DFT results

[MS-B86bl] AlCuMo₂ (I4/mmm): mean atomic volume = 14 Å3/atom
[WC] In₂SbSe (P4/mmm): mean atomic volume = 26 Å3/atom
[DFT (LDA)] 10H-ZnS (P63mc): mean atomic volume = 19 Å3/atom [measured: volume 19.76 Å³/atom (10-layer polytype, diffraction)]
[PET-MAD-S 1.6 (machine-learned potential)] YLaCd₄ (F-43m): mean atomic volume = 25 Å3/atom
[DFT-PBEsol] half-Heusler SnPdHf (F-43m): mean atomic volume = 21 Å3/atom [measured: volume 20.83 Å³/atom (diffraction)]
[vdW-DF-C09] MgSe (R3m): mean atomic volume = 27 Å3/atom
[DFT-PBEsol] InAgNi₄ (Cmmm): mean atomic volume = 13 Å3/atom
[PET-MAD-S 1.6+D3(BJ) (machine-learned potential)] PSF₃ (Pmn2₁), at 0.5 gigapascals: mean atomic volume = 17 Å3/atom